Computed values

r²SCAN predicts that YCo5P3 (Cmcm) has a total magnetic moment per atom of 0.3 Bohr magnetons per atom.

r²SCAN+U gives MnO2 (manganese(IV) oxide) (I4_1/amd) a density ρ of 4.71 g/cm³. In the lab, MnO2 (phase not stated) shows a density of 5 g/cm³ (298 K).

r²SCAN+rVV10 gives Tl10Hg3Cl16 (I4/m) an atomic volume of 28 Å3/atom. When it is measured, the volume is 29.49 Å³/atom (diffraction).

r²SCAN gives rock-salt carborundum a formation energy of 0.5 eV per atom. In experiments on SiC (cubic, beta, F-43m), the formation enthalpy is -65.3 kJ/mol (298.15 K).

r²SCAN gives Pd(BF4)F3 (P2/c) a calculated band gap of 0.1 eV.

r²SCAN predicts that RbIrF5 (P4/mmm) has an atomic volume of 18 Å3/atom.

HSE06 predicts that MgSO4 (I-42m) has a total magnetic moment per atom of 0.0 Bohr magnetons per atom.

r²SCAN+U predicts that ZnFe5O8 (F-43m) has a highest magnetic moment on any atom of 4.01 μ_B, a volume magnetization μ0M of 1.23 T and an energy gain of the FM state over the most stable alternative spin configuration of -65 meV per magnetic atom. As measured, Zn0.5Fe2.5O4 (alloy, spinel, Fd-3m) has a saturation moment per atom of 0.829 μB.

HSE06 predicts that La2NiH6 (P3m1) has a calculated direct gap Eg^dir of 1.72 eV.

r²SCAN gives ZrTaP2 (P6_3/mmc) a bulk modulus K of 170 GPa.

r²SCAN predicts that LaPd3O (P4/nmm) (remark: the magnetic order is undecided) has a highest magnetic moment on any atom of 0.18 μ_B, a volume magnetization μ0M of 0.04 T, an absolute DOS spin polarization at EF of 38 % and an energy gain of the FM state over the most stable alternative spin configuration of 0.0 meV per magnetic atom.

r²SCAN gives K2CoH7 (Cmcm) (no spin) a formation energy of -0.2 eV per atom.

r²SCAN gives Fe2CoPd (R-3m) a highest magnetic moment on any atom of 3.14 μ_B, a volume magnetization μ0M of 1.88 T, an absolute DOS spin polarization at EF of 73 % and an energy gain of the FM state over the most stable alternative spin configuration of 59 meV per magnetic atom.

r²SCAN+rVV10 gives Li2PtAs2 (P2_1/c) a calculated band gap of 0.0 eV.

r²SCAN+rVV10 gives K2NaCo(CN)6 (Fm-3m) (no spin) an atomic volume of 19 Å3/atom. Experiment gives K2NaCo(CN)6 (P21/c) a volume of 17.07 Å³/atom (296 K, diffraction).

r²SCAN+rVV10 gives Mn2O3 (dimanganese trioxide) (Fdd2) a total magnetic moment per atom of 0.0 Bohr magnetons per atom.

r²SCAN+rVV10 predicts that RbLiMnTe2 (I-4m2) has a formation energy of -1.1 eV per atom.

r²SCAN+rVV10 gives Cs2PdS2 (Immm) a density ρ of 5.08 g/cm³, a signed distance to the hull of all other phases (positive above) of -42 meV atom⁻¹ and a cohesion energy of 3.52 eV per atom.

PBE gives EuGa (Pm-3m) an atomic volume of 26 Å3/atom. When EuGa (P-1) is measured, the volume is 27.53 Å³/atom (diffraction).

the free ion's multiplets gives NaEuTi2O6 (Cm) an effective magnetic moment of the free f ion at room temperature of 3.1 μ_B.

LAK gives Na4LiAl2P (P-6m2) a total magnetic moment per atom of 0.0 Bohr magnetons per atom.

r²SCAN+rVV10 predicts that Mn4Br7Cl3 (Cm) has a total magnetic moment per atom of 1.3 Bohr magnetons per atom.

r²SCAN+U+rVV10 gives Co3O4 (Cmmm) a density ρ of 5.87 g/cm³, a signed distance to the hull of all other phases (positive above) of 167 meV atom⁻¹ and a DOS at EF of 0.20 per eV per atom. Experimentally, Co3O4 (Fd-3m) has a density of 6.07 g/cm³ (288 to 298 K).

r²SCAN predicts that Li5SbS (R3m) has a total magnetic moment per atom of 0.0 Bohr magnetons per atom.